DFT results

SCAN0 run on trigonal sodium hexafluorostannate(IV) in P-31m, trigonal finished: calculated Eg^dir = 9.041 eV
HSE06 run on monoclinic Cd2Sn2AsP2Sb in C2, monoclinic finished: calculated Eg^dir = 0.580 eV
B3PW91 run on wurtzite cadmium(II) sulfide in P63mc, hexagonal, +2% uniaxial strain along [0001], other dimensions held finished: calculated Eg^dir = 2.424 eV; vs expt.: unstrained CdS (P63mc): band gap = 2.42 eV
AM05 run on orthorhombic ScGaAl2N4 in Cmmm, orthorhombic finished: calculated Eg^dir = 2.195 eV
HSE06 run on tetragonal Ca4S3Se in P4/mmm, tetragonal, at 0.5 GPa finished: calculated Eg^dir = 3.220 eV
r²SCAN run on Mg3HgZn4Te8 in P3m1 finished: calculated Eg^dir = 1.061 eV
PBEsol run on tetragonal Zn3S2Te in I-4m2, tetragonal, +3.6% biaxial strain in the (001) plane, other dimensions held finished: calculated Eg^dir = 0.983 eV
HSE06 run on trigonal NaRhS2 in P-3m1, trigonal finished: calculated Eg^dir = 2.295 eV
HSE06 run on orthorhombic Ag3VS2Te2 in Cmm2, orthorhombic finished: calculated Eg^dir = 1.541 eV
HLE17 run on trigonal ZnHfN2 in P3m1, trigonal, at 10 GPa finished: calculated Eg^dir = 3.395 eV
PBEsol+D3(BJ) run on BaAl2O4 in P6322, +3% uniaxial strain along [0001] finished: calculated Eg^dir = 4.086 eV; vs expt.: BaAl2O4 (P63): optical gap = 6.5 eV (roughly, at 10 K, by ultraviolet excitation spectroscopy, on a powder)
DD-r2SCANH run on orthorhombic SrMg2O3 in Immm, orthorhombic finished: calculated Eg^dir = 6.401 eV
GW (G0W0 from r2SCAN) run on orthorhombic SnSiO4 in Cmmm, orthorhombic, -4.5% biaxial strain in the (001) plane finished: calculated Eg^dir = 5.569 eV
HSE03 run on InGaAl2N4 in I-42m, -1.2% biaxial strain in the (001) plane finished: calculated Eg^dir = 2.947 eV
r2SCAN+D3(BJ) run on rhombohedral Ba3Ca3Bi2SbH3 in R32, rhombohedral finished: calculated Eg^dir = 1.091 eV
GW (G0W0 from PBEsol) run on orthorhombic CN2OS2 in P212121, orthorhombic, at 4 GPa finished: calculated Eg^dir = 4.048 eV
HSE06 run on tetragonal KLiGa2S4 in I-4, tetragonal finished: calculated Eg^dir = 3.740 eV
HSE06 run on SnO2 in I4/m finished: calculated Eg^dir = 3.934 eV; vs expt.: SnO2 (rutile, P42/mnm): band gap = 3.8 eV (powder, UV-vis-NIR diffuse reflectance)
evGW0@PBEsol run on rhombohedral GaAl3N4 in R3m, rhombohedral, at 12 GPa finished: calculated Eg^dir = 5.207 eV; vs expt.: Al0.75Ga0.25N (alloy, wurtzite, P63mc): band gap = 5.25 eV (film, 300 K, deep-UV photoluminescence)
HSE06 run on YInOSe2 in P4/nmm finished: calculated Eg^dir = 1.662 eV, polycrystalline shear modulus in the Voigt-Reuss-Hill approximation = 30.59 GPa, Hill-averaged Young's modulus = 81.01 GPa, Hill-averaged Poisson ratio = 0.324, speed of sound (longitudinal, polycrystalline) = 4.453 km s⁻¹, transverse sound velocity vt of the polycrystalline aggregate = 2.271 km s⁻¹
evGW0@r2SCAN run on monoclinic Au4SnSiS6 in Cm, monoclinic finished: calculated Eg^dir = 2.351 eV
PBEsol run on rhombohedral Al5As3Sb2 in R3m, rhombohedral finished: calculated Eg^dir = 0.570 eV
HSE06+D3 run on rhombohedral LaFBrI in R3m, rhombohedral finished: calculated Eg^dir = 4.102 eV
r²SCAN run on magnesium aluminium oxide spinel, -1% uniaxial strain along [110] finished: calculated Eg^dir = 6.216 eV
DD-PBE0 run on KNaZn2Sb2 in P-3m1 finished: calculated Eg^dir = 1.010 eV
r²SCAN run on rhombohedral Zn4HgTe5 in R3m, rhombohedral finished: calculated Eg^dir = 0.869 eV
revTPSS run on Al3B2P3As2 in R3m, -0.75% biaxial strain in the (0001) plane finished: calculated Eg^dir = 0.684 eV
HSE06 run on hexagonal Zn4InGaO7 in P63/mmc, hexagonal, -1.2% biaxial strain in the (11-20) plane finished: calculated Eg^dir = 2.813 eV
PBEsol run on orthorhombic InGaSe2 in Pmn21, orthorhombic, on the lattice of InGaS2 finished: calculated Eg^dir = 1.239 eV
HSE06 run on NaNbF6 in Fm-3m finished: calculated Eg^dir = 7.741 eV
HSE06 run on germanium-I finished: calculated Eg^dir = 0.892 eV
N12-SX run on tetragonal Ca2IrH5 in I4mm, tetragonal finished: calculated Eg^dir = 1.643 eV, harmonic mean of the directional hole effective masses = 1.060 mₑ